First-principles data

HSE06 + spin-orbit coupling gives holes in Mg7Si8O22(O2) in C2/m (remark: The holes are so heavy that they may hop rather than move in bands, which the calculation assumes) a Seebeck coefficient α for a doping density of 1e+21/cm³ at 900 K of 109 μV/K.
r²SCAN + spin-orbit coupling gives Ba2GeP2 in P21/c (remark: The undoped crystal's own electrons and holes change the coefficient by 10 μV/K or more up to 10¹⁸ per cm³ at 600 K and up to 10¹⁹ at 900 K, and the second set's often at heavier doping and lower temperature too. Those values, of which some even have their sign reversed, hang on the gap, and on giving electrons and holes the same relaxation time. r2SCAN usually makes a gap too narrow. HSE06 gives these bands a gap of 0.94 eV) an intrinsic Seebeck coefficient at 300 K of -431 μV/K.
r²SCAN with HSE06 band edges predicts that Mn at the Zn position (Mn_Zn) in silver zinc phosphate in P2_1 (2a site at x = 0.06, y = 0.69, z = 0.67, in equilibrium with the competing phases the host would decompose into) (remark: further charges may be stable) has a charge-state +1 formation energy (EF at the VB maximum) of -0.38 eV and a charge-state 0 formation energy (EF at the VB maximum) of 0.78 eV.
r²SCAN+rVV10 gives CuOF2 in C2/m a calculated VBM–CBM gap of 1.29 eV.
r²SCAN predicts that Pt2B in Fddd has a smallest principal Drude plasma energy ħω_p of 5.48 eV and a lowest plasmon excitation energy of 21.34 eV.
r²SCAN with HSE06 band edges predicts that W on Nb's site in Mg3Nb2O8 in Cmce has a charge-state transition level (-2/-3) referenced to the VBM of 5.97 eV and a charge-state transition level (-2/-3) under the CBM of 0.14 eV.
r²SCAN + spin-orbit coupling gives Ti2FeAl3 in P63/mmc a Ti orbital moment for magnetization along the c axis of -0.008 μB, a Fe orbital moment for magnetization along the c axis of 0.056 μB and a μ_orb of Fe (spins ∥ a) of 0.060 μB.
r²SCAN predicts that the Mössbauer hyperfine parameters of 197Au in AuIrB in Fddd has an Au quadrupole splitting of 2.27 mm/s, a principal EFG component Vzz at the Au site of 20.2 ×10²¹ V/m² and a η of the EFG at Au of 0.61.
r²SCAN+rVV10 predicts that VFeSe3 in P2_1 has a CBM effective mass of 6.30 mₑ.
HSE06 gives F at the N position (F_N) in amorphous Si40N40O20 (remark: this method missed its lab check in oxides; a learned potential made the glass; only 2 of 6 sites gave a value) a trap level σ over sites (vertical transition -1 → 0, energies from Ev) of 0.21 eV.
r²SCAN with HSE06 band edges gives Ti at the Nb position (Ti_Nb) in indium orthoniobate in C2/m (remark: further charges may be stable) a charge-state transition level (0/-1) referenced to the VBM of 1.16 eV.
r²SCAN gives Ir2RhYB2 in Cmmm an unsigned quadrupole coupling constant (QCC) of Ir of 363 MHz, a highest-frequency Ir NQR line of 194 MHz, a principal EFG component Vzz at the B site of -0.37 ×10²¹ V/m², an unsigned quadrupole coupling constant (QCC) of B of 0.362 MHz and a highest-frequency B NQR line of 0.188 MHz.
Experimentally, CuAlTe2 (I-42d) has a band gap of 2.06 eV (approximate). G0W0@PBE gives chalcopyrite copper aluminium ditelluride (at the r2SCAN+rVV10 geometry) a calculated VBM–CBM gap of 2.26 eV.
In the lab, Sb2Se3 (Pnma) shows a volume of 26.92 Å³/atom (diffraction). revTPSS predicts that orthorhombic diantimony triselenide in Pnma has a V/N of 27.6 Å³ per atom.
r²SCAN+rVV10 predicts that a film of Ti3Ge (101) (I-4) on BaTiSi3O9 (11-20) (P-6c2) (remark: this method failed a lab check: work of separation) has an interface separation energy of 1.87 J/m2.
r²SCAN + spin-orbit coupling gives FeNi5Al2 in Pbam a MAE per unit volume of 0.12 MJ/m³, a magnetocrystalline anisotropy (MCA) of 0.065 meV per magnetic atom, a magnetic anisotropy field HK of 0.56 T, a κ (magnetic hardness) of 0.73 and a theoretical limit of the magnetic energy product (BH)_max of 55 kJ/m³.
r²SCAN predicts that Ta3V2B6 in Cmmm has a lowest plasmon excitation energy of 23.01 eV and a width of the hyperbolic region of 0.00 eV.
r²SCAN gives Ba2IrIn6 in P-3m1 an unsigned quadrupole coupling constant (QCC) of Ir of 29.3 MHz and a highest-frequency Ir NQR line of 14.6 MHz.
r²SCAN gives Ga2BaSiO6 in C2/c (calculated at 300 K) a 50% quantile of the κL-weighted phonon frequency distribution of 89 cm^-1 and a 90% quantile of the κL-weighted phonon frequency distribution of 276 cm^-1.
r²SCAN+rVV10 with HSE06 band edges gives R-3m GeSb2Te4(0001) on Fd-3m Si(111) (remark: this method missed its lab check) a conduction band discontinuity ΔEc (positive if higher in GeSb2Te4) of -0.40 eV.
r²SCAN predicts that Au6NbHf in C2/m has a η of the EFG at Hf of 0.25.
r²SCAN + spin-orbit coupling predicts that GdScB2O6 in R-3 has a Gd orbital moment for magnetization along the c axis of 0.016 μB and a μ_orb of Gd (spins ∥ a) of 0.017 μB.
r²SCAN predicts that Mo3ThCdO12 in P6_3/m (calculated at 300 K) has a single-grain lattice thermal conductivity κl (a axis, 100 nm grain) of 1.2 W/m-K, a grain-interior phonon thermal conductivity parallel to b at 100 nm grain size of 1.2 W/m-K and a lattice contribution to the thermal conductivity along c within one grain of size 100 nm of 1.7 W/m-K.
r²SCAN gives ordered BeTe0.6Se0.4 in I-4m2 an rms thermal displacement of Be atoms parallel to c at 298 K of 0.097 Å, an rms thermal displacement of Be atoms normal to the c axis at 298 K of 0.098 Å, an rms thermal displacement of Te atoms parallel to c at 298 K of 0.082 Å, an rms thermal displacement of Te atoms normal to the c axis at 298 K of 0.081 Å, an rms thermal displacement of Se atoms parallel to c at 298 K of 0.081 Å and an rms thermal displacement of Se atoms normal to the c axis at 298 K of 0.079 Å.